{"formula": "orthorhombic Pd2Cu", "sg": "Pnma", "xc": "r²SCAN", "average volume per atom [A^3/atom]": 14}
{"formula": "monoclinic Zn2ZrO4", "sg": "Pc", "xc": "r²SCAN", "average volume per atom [A^3/atom]": 12}
{"formula": "monoclinic Ni2SiO5", "sg": "C2/m", "xc": "HSE", "average volume per atom [A^3/atom]": 11}
{"formula": "orthorhombic NiGaF5", "sg": "Pnna", "xc": "r2SCAN+U", "average volume per atom [A^3/atom]": 11}
{"formula": "monoclinic BaCuO2", "sg": "C2", "xc": "r2SCAN+U", "average volume per atom [A^3/atom]": 18}
{"formula": "trigonal MnTi2GeO6", "sg": "P-3", "xc": "r2SCAN+U", "average volume per atom [A^3/atom]": 13}
{"formula": "hexagonal Co2NbSi", "sg": "P63/mmc", "xc": "r²SCAN", "average volume per atom [A^3/atom]": 13}
{"formula": "half-Heusler LiMgP", "sg": "F-43m", "xc": "r²SCAN", "average volume per atom [A^3/atom]": 18}
{"formula": "tetragonal Mn2Nb20O17", "sg": "I4/mmm", "xc": "r²SCAN", "average volume per atom [A^3/atom]": 13}
{"formula": "monoclinic YGe3N5", "sg": "P21/c", "xc": "r²SCAN", "average volume per atom [A^3/atom]": 13}
{"formula": "orthorhombic MgFeVO4", "sg": "Imma", "xc": "HSE", "average volume per atom [A^3/atom]": 11}
{"formula": "triclinic MgGa2TiO6", "sg": "P-1", "xc": "r2SCAN+rVV10", "average volume per atom [A^3/atom]": 11}
{"formula": "orthorhombic Ba2Al2Se5", "sg": "Aea2", "xc": "r²SCAN", "average volume per atom [A^3/atom]": 31}
{"formula": "wurtzite AlN", "sg": "P63mc", "xc": "HSE", "average volume per atom [A^3/atom]": 10, "experimental value": "volume 10.43 Å³/atom (diffraction)"}
{"formula": "Sc2HfN", "sg": "R-3m", "xc": "r²SCAN", "average volume per atom [A^3/atom]": 17}
{"formula": "triclinic SrV2O4Se2", "sg": "P1", "xc": "r²SCAN", "average volume per atom [A^3/atom]": 17}
{"formula": "cubic Lu2BeO4", "sg": "Fd-3m", "xc": "r²SCAN", "average volume per atom [A^3/atom]": 12}
{"formula": "rhombohedral Mg4VO5", "sg": "R-3m", "xc": "r2SCAN+U", "average volume per atom [A^3/atom]": 9}
{"formula": "monoclinic MoMn3AlAs4", "sg": "C2/m", "xc": "r2SCAN+rVV10", "average volume per atom [A^3/atom]": 17}
{"formula": "LaAu3Al4", "sg": "P4/mmm", "xc": "r²SCAN", "average volume per atom [A^3/atom]": 20}
{"formula": "orthorhombic CrSeAt", "sg": "Pmmn", "xc": "r2SCAN+rVV10", "average volume per atom [A^3/atom]": 29}
{"formula": "cubic ZrMnAu2", "sg": "Fm-3m", "xc": "r²SCAN", "average volume per atom [A^3/atom]": 18}
{"formula": "Pt2GaB2", "sg": "P21", "xc": "r²SCAN", "average volume per atom [A^3/atom]": 12}
{"formula": "tetragonal PdSc2O4", "sg": "P4/ncc", "xc": "r²SCAN", "average volume per atom [A^3/atom]": 12}
{"formula": "monoclinic Mn2GeSe5", "sg": "P21/m", "xc": "r2SCAN+rVV10", "average volume per atom [A^3/atom]": 22}
{"formula": "orthorhombic YCoMnF7", "sg": "Imma", "xc": "r2SCAN+U", "average volume per atom [A^3/atom]": 14}
{"formula": "monoclinic K5Ba3Nb4Mo4O24", "sg": "C2", "xc": "r²SCAN", "average volume per atom [A^3/atom]": 13}
{"formula": "rhombohedral Al2RuVO6", "sg": "R32", "xc": "r2SCAN+U", "average volume per atom [A^3/atom]": 9}
{"formula": "ZnBe4Te5", "sg": "P21", "xc": "r2SCAN+rVV10", "average volume per atom [A^3/atom]": 23}
{"formula": "triclinic CuCoO(AsO4)", "sg": "P-1", "xc": "r2SCAN+U+rVV10", "average volume per atom [A^3/atom]": 10}
{"formula": "monoclinic ReCoCu2AuGe", "sg": "Cm", "xc": "r²SCAN", "average volume per atom [A^3/atom]": 14}
{"formula": "PrCd3O5", "sg": "Cmcm", "xc": "r²SCAN", "average volume per atom [A^3/atom]": 14}